DFT results

Crystal, Symmetry, Case, Theory, Remark, Result, observed
tetragonal Mn4Si7, P-4c2, uniaxially strained by -0.8% along [001], HSE06, -, computed minimum direct energy gap 1.550 eV, "Mn4Si7 (P-4c2): smallest direct gap 0.9 eV (film, optical absorption)"
TiNiZn4Cd2, P4/mmm, on the lattice of MnNiZn4Cd2, PBEsol, -, R at 589 nm 60.25 %; real refractive index (589 nm) 3.993; imaginary part of the refractive index at 589 nm 3.905; real refractive index (193 nm) 0.772; imaginary part of the refractive index at 193 nm 2.263, -
monoclinic NbTa4PtAl2, Pm, -, r2SCAN, doubtful: the result may have an error that comes from the set-up or the analysis, d_avg (Ta site to first-shell neighbours) 2.848 angstrom, -
K2O, Pnma, -, PBEsol, -, bulk modulus B0 26 GPa, -
monoclinic Na2H2Te, C2/c, -, PBEsol, -, static εr 8.7, -
rhombohedral MoS2, R-3m, -, optPBE-vdW, -, mean density of states in a window of roughly ±0.2 eV centred on EF 0.474 states/eV per atom; mean carrier speed at the Fermi energy 3.651 10⁵ m/s, -
hexagonal MgHCl, P6_3/mmc, (11-20) in-plane biaxial strain of +1.5%, LDA, -, conduction-band effective mass 0.38 m0, -
C7H5As, Pc, -, PET-OMAD-S+D3(BJ) (machine-learned potential), -, wavenumber of the lowest-lying optical phonon at the Brillouin zone centre (negative if imaginary) 19.49 cm^-1, -